| Compound | Symmetry | System | Theory | Remark | Result | measured |
|---|---|---|---|---|---|---|
| Ag2BaAs2 | #139 | - | DFT-PBEsol | - | ΔEf -0.51 eV/atom | - |
| ZrTiBSe | P-6m2 | on the lattice of ZrTiCSe | DFT-r2SCAN | - | D(E) averaged from about 0.2 eV below to about 0.2 eV above EF 0.460 states/eV per atom | - |
| B3PN2 | #63 | - | r2SCAN+rVV10 | - | V/N 11.2 Å³ per atom | - |
| Al2GaN3 | #156 | -3% uniaxial strain parallel to [0001] | DFT-r2SCAN | - | calculated Eg^dir 3.755 eV | Al2GaN3 (alloy, P63mc): band gap = 4.87 eV (film, optical transmittance and reflectance) |
| Ba2CsF5 | #139 | - | DFT-r2SCAN | doubtful: two programs disagree under PBEsol | hole effective mass (harmonic mean over directions) 3.944 mₑ | - |
| CaSiTeO6 | #149 | - | TPSS | - | electron effective mass 0.54 mₑ | - |
| NaInO2 (sodium indate) | #160 | - | DFT-r2SCAN | - | V/N 12.7 Å³ per atom | - |
| Al2SSe2 | Imm2 | - | PBEsol+D3 | - | ΔEf -0.97 eV/atom | - |